{"formula": "perovskite SmScO₃", "xc": "PBE+D3", "electronic contribution to the dielectric constant": 4.83}
{"formula": "trigonal Ba₃NiTa₂O₉", "sg": "P3̄m1", "case": "on the r2SCAN+U structure", "xc": "HSE", "remark": "on the structure from r²SCAN+U", "electronic contribution to the dielectric constant": 4.34}
{"formula": "alpha-BiTaO₄", "xc": "r2SCANh", "electronic contribution to the dielectric constant": 5.05}
{"formula": "Sr(NO3)2", "sg": "Pa-3", "xc": "revPBE+D3", "electronic contribution to the dielectric constant": 2.49, "expt.": "electronic permittivity 2.46"}
{"formula": "tetragonal Li₂B₄O₇", "sg": "I4₁cd", "xc": "PBE+D3", "electronic contribution to the dielectric constant": 2.62}
{"formula": "Li2GeO3", "sg": "Cmc21", "xc": "GGA-PBEsol", "electronic contribution to the dielectric constant": 3.07}
{"formula": "B1 RbCl", "case": "on the r2SCAN+rVV10 structure", "xc": "HSE", "remark": "on the structure from r²SCAN+rVV10", "electronic contribution to the dielectric constant": 2.25, "expt.": "electronic permittivity 2.18 (rock-salt, 300 K)"}
{"formula": "orthorhombic BaY₂ZnO₅", "sg": "Pnma", "case": "on the r2SCAN+rVV10 structure", "xc": "r²SCAN", "electronic contribution to the dielectric constant": 4.20}
{"formula": "rutile SnO2", "sg": "P42/mnm", "case": "on the r2SCAN structure", "xc": "r2SCAN with spin-orbit coupling, by independent particles and with the shift to HSE06's gap", "electronic contribution to the dielectric constant": 3.75, "expt.": "electronic permittivity 3.9 (rutile)"}
{"formula": "powellite (CaMoO₄)", "case": "on the r2SCAN structure", "xc": "r2SCAN with independent particles and HSE06's gap", "electronic contribution to the dielectric constant": 4.23}
{"formula": "TlCl", "sg": "Pm-3m", "xc": "BLYP", "electronic contribution to the dielectric constant": 4.53, "expt.": "electronic permittivity 5.1 (CsCl type, infrared reflectivity oscillator fit)"}
{"formula": "orthorhombic MgTe₂O₅", "sg": "Pbcn", "xc": "HSE", "electronic contribution to the dielectric constant": 3.88}
{"formula": "3R-CuAlO₂", "xc": "r2SCAN+D3", "electronic contribution to the dielectric constant": 5.28, "expt.": "electronic permittivity 3.6 (single crystal, along c, refractive index from interference fringes)"}
{"formula": "tetragonal MgTa₂O₆", "sg": "P4₂/mnm", "xc": "GGA-PBEsol", "electronic contribution to the dielectric constant": 5.14}
{"formula": "Ba2CoWO6", "sg": "Fm-3m", "case": "on the r2SCAN+U structure", "xc": "HSE", "remark": "on the structure from r²SCAN+U", "electronic contribution to the dielectric constant": 4.49}
{"formula": "rock-salt RbF", "sg": "Fm3̄m", "case": "on the r2SCAN+rVV10 structure", "xc": "r²SCAN", "electronic contribution to the dielectric constant": 2.06, "expt.": "electronic permittivity 1.9 (table mostly at 300 K)"}
{"formula": "DyFeO3", "sg": "Pnma", "case": "on the r2SCAN+D4 structure", "xc": "HSE", "remark": "on the structure from r²SCAN+D4", "electronic contribution to the dielectric constant": 4.99}
{"formula": "cubic Na₂WO₄", "xc": "r2SCAN+D3", "electronic contribution to the dielectric constant": 2.75}
{"formula": "olivine LiMnPO₄", "xc": "PBE+U", "electronic contribution to the dielectric constant": 2.97}
{"formula": "orthorhombic BaFeF₄", "sg": "Cmc2₁", "xc": "revPBE+D3", "electronic contribution to the dielectric constant": 2.71}
{"formula": "cubic BAs", "xc": "LDA", "electronic contribution to the dielectric constant": 9.66}
{"formula": "BaCuB2O5", "sg": "C2", "case": "on the r2SCAN+D3 structure", "xc": "HSE", "remark": "on the structure from r²SCAN+D3", "electronic contribution to the dielectric constant": 2.96}
{"formula": "hexagonal Be₃Al₂Si₆O₁₈", "sg": "P6/mcc", "xc": "LDA", "electronic contribution to the dielectric constant": 2.54}
{"formula": "8H hexagonal perovskite LiBa₄Ta₃O₁₂", "xc": "revPBE+D3", "electronic contribution to the dielectric constant": 4.65}
{"formula": "α-BiB₃O₆", "sg": "C2", "xc": "BLYP", "remark": "it relaxed far from the starting structure", "electronic contribution to the dielectric constant": 3.26, "expt.": "electronic permittivity 2.9 (monoclinic, single crystal, along b, 300 K, polarized IR reflectivity)"}
{"formula": "yttrium iron garnet (Y₃Fe₅O₁₂)", "xc": "revPBE+D3", "electronic contribution to the dielectric constant": 9.09, "expt.": "electronic permittivity 5 (garnet, approximate value)"}
{"formula": "rutile MnF₂", "sg": "P4₂/mnm", "case": "on the r2SCAN+D3 structure", "xc": "HSE", "remark": "on the structure from r²SCAN+D3", "electronic contribution to the dielectric constant": 2.30, "expt.": "electronic permittivity 2.25 (rutile, single crystal, along c, infrared reflectivity)"}
{"formula": "antifluorite Mg₂Sn", "case": "on the r2SCAN structure", "xc": "HSE", "remark": "on the structure from r²SCAN", "electronic contribution to the dielectric constant": 15.7, "expt.": "electronic permittivity 15.5"}
{"formula": "Li2TiGeO5", "sg": "P4/nmm", "case": "on the r2SCAN structure", "xc": "r2SCAN with independent particles and r2SCAN's gap", "electronic contribution to the dielectric constant": 3.73}
{"formula": "rutile TiO2", "sg": "P42/mnm", "case": "on the r2SCAN structure", "xc": "r2SCAN with independent particles and r2SCAN's gap", "electronic contribution to the dielectric constant": 7.01, "expt.": "electronic permittivity 7.37 (rutile, weighted mean over directions)"}
{"formula": "KTP-type RbTiO(AsO₄)", "xc": "BLYP", "electronic contribution to the dielectric constant": 3.74}
{"formula": "β-LiGaO₂", "xc": "PBE0", "electronic contribution to the dielectric constant": 2.98, "expt.": "electronic permittivity 2.9 (along b, spectroscopic ellipsometry)"}